Compound; Space group; Case; Method; Remark; Result; expt.
CoPtNi6Si8; Pm; -; PBEsol; -; "density of states within about 0.4 eV of the Fermi energy 0.275 states/eV per atom; mixing energy relative to PtNi3Si4 and CoNi3Si4 in the Pm structure -5.050 meV atom⁻¹"; -
Cu2ZnSnSeS3; P1; -; PBEsol; -; avg. distance from Se to its 4 NNs 2.456 angstrom; -
CoNi3Al4; Im-3m; neutral B interstitial defect (B_i), 32-atom cell; PBE; doubtful: a missing or small moment may come from starting with too little spin, or none; density of states within about 0.4 eV of the Fermi energy 0.496 states/eV per atom; -
W3MoS6Se2; Cm; neutral S vacancy (V_S) (site 5 of 6), 36-atom cell; GFN1-xTB (tight binding); -; "calculated largest gap near EF 0.799 eV; calculated occupied-unoccupied gap 0.799 eV"; -
TiO2 (titania); Pnma; -; Buckingham (force field); -; volume 17.1 Å³/atom; TiO2 (P42/mnm): volume = 10.39 Å³/atom (diffraction)
ordered Ba0.5Sr0.5Cl2 (1 0 1); P4/mmm; 12.3 Å film; HSE06@PBE; -; CBM depth below vacuum 1.59 eV; -
SiSn; Cm; neutral Si-on-Sn antisite (site 3 of 5), 30-atom cell; PBEsol; -; density of states within about 0.4 eV of the Fermi energy 0.112 states/eV per atom; -
InGa3Se3S; P3m1; As substituting for Se (site 1 of 3), 1 in 12; PBE+D3(BJ); doubtful: the moment doesn't fit the electron count, so bands are partly filled on this k-mesh; "M_tot per cell 0.555 μ_B; largest local spin magnetic moment μ_spin 0.042 μ_B"; -
C11b moly disilicide; -; -; PBEsol; -; formation enthalpy -0.60 eV/atom; formation enthalpy = -0.4543 eV/atom (tetragonal)
ordered Mg0.2Zn0.8O; I-4; -; MACE-MPA-0 (machine-learned potential); -; formation enthalpy -1.81 eV/atom; -
CoPtAl2; P21; -; PBEsol; -; formation enthalpy -0.73 eV/atom; -
SnBiSbTe4; R3m; -; rev-vdW-DF2; -; volume 33.3 Å³/atom; -
FePtNi; P1; -; PBE; -; net magnetic moment μ 1.29 μ_B/atom; -
In2AlGaSe2Te2; Pm; -; PBE+D3(BJ); doubtful: the gap is so narrow that the bands may be inverted; CBM effective mass 0.07 m_e; -
La2AuZn; P4/mmm; (110) surface, 8.0 Å film; PBE; -; work function φ 3.08 eV; -
Zr2CN; P-3m1; -; PET-MAD-S 1.6 (machine-learned potential); -; volume 12.5 Å³/atom; -